CsCl-type cesium iodide (space group Pm-3m); r²SCAN+D3(BJ); compression modulus 13 GPa; vs experiment: bulk modulus 12.4 GPa (single crystal, 295 K, from single-crystal elastic constants)
fcc copper; DFT (r2SCAN); compression modulus 163 GPa; vs experiment: bulk modulus 137 GPa (fcc)
Sc2Sn2O7 (space group Fd-3m); MACE-MPA-0 (machine-learned potential); compression modulus 204 GPa
Sc2InN3 (space group Immm); SevenNet-0+D3(BJ) (machine-learned potential); compression modulus 190 GPa
Ga4InP3As2 (space group Cm); GFN1-xTB (tight binding); compression modulus 67 GPa
SnPtS4 (space group P3m1); PBE+D3(BJ); compression modulus 44 GPa
YGaO3 (space group P6_3cm), keeping the ScGaO3 lattice; DFT (r2SCAN); compression modulus 275 GPa
MoTi2Al (space group Fm-3m); DFT (LDA); compression modulus 169 GPa
Li4AgCuBi2 (space group R3m); PET-OMat-S (machine-learned potential); compression modulus 42 GPa
cubic perovskite CsCaF3 (space group Pm-3m); PET-OMat-S (machine-learned potential); compression modulus 47 GPa; vs experiment: bulk modulus 50.9 GPa (from measured elastic constants)
GeTiCSn (space group Pmm2); MACE-MPA-0 (machine-learned potential) (remark: doubtful: it relaxed to a cell whose proportions differ from the given one's by over 8%); compression modulus 68 GPa
BaPbSn2O6 (space group Pmm2); MACE-MPA-0 (machine-learned potential); compression modulus 119 GPa